ThAg2 (P6/mmm): calculated and measured properties

Lattice constant a. In the lab it is 4.837 Å (diffraction). Calculations give 4.872 Å with r²SCAN.

Volume. In the lab it is 22.65 Å³/atom (diffraction). Calculations give 21.99 Å³/atom with AM05, 22.4 Å³/atom with r2SCAN+D3(BJ), 21.99 Å³/atom with GGA-PBEsol, 23.13 Å³/atom with PET-MAD-S 1.6 (machine-learned potential), 23.23 Å³/atom with GGA-PBE, 22.88 Å³/atom with r²SCAN, 23.23 Å³/atom with PET-OMat-S (machine-learned potential) and 22.49 Å³/atom with r2SCAN+rVV10.

Lattice constant c. In the lab it is 3.353 Å (AlB2 type). Calculations give 3.339 Å with r²SCAN.